Simulation summary

When Lu2Si2O7 (space group P21/c) is calculated with vdW-DF2, the calculated direct gap Eg,dir is 4.844 eV. Experimentally, Lu2Si2O7 (C2/m) has an optical gap of 7.15 eV (10 K, exciton peak in synchrotron VUV luminescence excitation). When the (100) surface of GaAl2PAs2 (space group Immm) (3.6 Å film) is calculated with r2SCAN, the calculated direct gap Eg,dir is 0.723 eV. When a two-dimensional structure of ZrICl (space group C2/m) (2 layers) is calculated with HSE06+D3, the calculated direct gap Eg,dir is 1.212 eV. When a Ti2RuNiSb2(110) slab (space group I-42d) (4.2 Å film) is calculated with r2SCAN, the calculated direct gap Eg,dir is 0.288 eV. When a SnGe5(110) slab (space group Cmc21) (12.3 Å film, hydrogen-capped) is calculated with HSE06, the calculated direct gap Eg,dir is 1.504 eV. We ran HSE06 on NaHgPS4 (space group I-4) and found that its calculated direct gap Eg,dir is 3.787 eV and its harmonic average of the effective mass of holes over crystal directions is 1.466 m₀. We ran PBEsol on Pb2CdSnSe4 (space group R3m) (remark: doubtful: the gap is so narrow that the bands may be crossed or inverted) and found that its calculated direct gap Eg,dir is 0.134 eV. When a MgZn2Te3(100) slab (space group I-4m2) (6.5 Å film) is calculated with HSE06, the calculated direct gap Eg,dir is 2.702 eV.